Computed values

Q: What does MACE-MPA-0 (machine-learned potential) give for Zn2HfZrO6 (P4/mmm)?
A: The volume per atom is 13.9 Å^3/atom.

Task: estimate the GGA-PBE result for MgZnO2 (P3m1) (+0.8% strain applied along the [0001] axis).
Answer: volume per atom 12.3 Å^3/atom

Q: What does PET-OMat-S (machine-learned potential) give for clinopyroxene calcium magnesium metasilicate?
A: The volume per atom is 11.4 Å^3/atom.
Experimentally, CaMgSi2O6 (C2/c) has a volume of 10.97 Å³/atom (diffraction).

Task: estimate the PET-OMat-S (machine-learned potential) result for Ag2MnSn (Fm-3m).
Answer: volume per atom 18.7 Å^3/atom

Q: What does LDA give for Ba4BiSb (I4mm) (-2.4% equibiaxial strain in (001))?
A: The volume per atom is 38.7 Å^3/atom.

Task: estimate the LDA result for TaNbMo2Ni12 (Pmm2) (-2.25% equibiaxial strain in (001)).
Answer: volume per atom 11.1 Å^3/atom

Q: What does GGA-PBE give for LiZn4PBi2 (P4/mmm) (P = 4.5 GPa)?
A: The volume per atom is 24.9 Å^3/atom.

Task: estimate the Stillinger-Weber (force field) result for CdZn3S2Te2 (Cmm2) (Cmm2 order).
Answer: volume per atom 25.3 Å^3/atom

Q: What does SevenNet-0 (machine-learned potential) give for InAuSe (Cmme)?
A: The volume per atom is 33.7 Å^3/atom.

Task: estimate the revPBE result for LaYAl2O6 (R32).
Answer: volume per atom 11.0 Å^3/atom

Q: What does PET-OMat-S (machine-learned potential) give for MnCo2Ni (Pmma) (+1% strain applied along the [010] axis)?
A: The volume per atom is 11.0 Å^3/atom.

Q: What does PET-OMat-S (machine-learned potential) give for CuCdZn2O4 (Amm2)?
A: The volume per atom is 14.0 Å^3/atom.

Q: What does GGA-PBE give for L10 FePd (P4/mmm)?
A: The volume per atom is 13.8 Å^3/atom.

Task: estimate the PET-OMAD-S (machine-learned potential) result for GaAl7N8 (P3m1).
Answer: volume per atom 10.6 Å^3/atom

Task: estimate the PET-MAD-S 1.6 (machine-learned potential) result for tetragonal potassium hexabromostannate.
Answer: volume per atom 33.0 Å^3/atom

Q: What does GGA-PBE give for Hf9MoMn3P (P63/mmc)?
A: The volume per atom is 18.6 Å^3/atom.

Task: estimate the PET-OMat-S (machine-learned potential) result for CaPtGa (Pnma) (-2% strain applied along the [100] axis).
Answer: volume per atom 20.2 Å^3/atom
Experiment gives unstrained CaPtGa (Pnma) a volume of 20.14 Å³/atom (diffraction).

Q: What does PET-OMat-S (machine-learned potential) give for Zr6FeTe2 (P-62m) (-1.5% strain applied along the [1-100] axis)?
A: The volume per atom is 21.2 Å^3/atom.

Q: What does CHGNet 0.3.0 (machine-learned potential) give for LiBiS2 (P4/mmm) (+2.25% equibiaxial strain in (001))?
A: The volume per atom is 23.0 Å^3/atom.

Q: What does LDA give for Ta2WMoSe8 (Pmm2)?
A: The volume per atom is 20.3 Å^3/atom.

Q: What does LDA give for ScGaAlInO6 (R3) (+1.5% strain applied along the [0001] axis)?
A: The volume per atom is 10.3 Å^3/atom.

Task: estimate the PET-OMAD-S (machine-learned potential) result for NiAs-type molybdenum mononitride (P63/mmc) (-3% strain applied along the [0001] axis).
Answer: volume per atom 9.7 Å^3/atom
Experimentally, unstrained MoN (P63mc) has a volume of 10.01 Å³/atom (diffraction).

Task: estimate the PET-OMat-S (machine-learned potential) result for MnFe2Pt4Ni5 (Pmm2).
Answer: volume per atom 12.8 Å^3/atom

Q: What does PET-MAD-S 1.6 (machine-learned potential) give for CdSnHg2Te4 (Pmmm)?
A: The volume per atom is 29.3 Å^3/atom.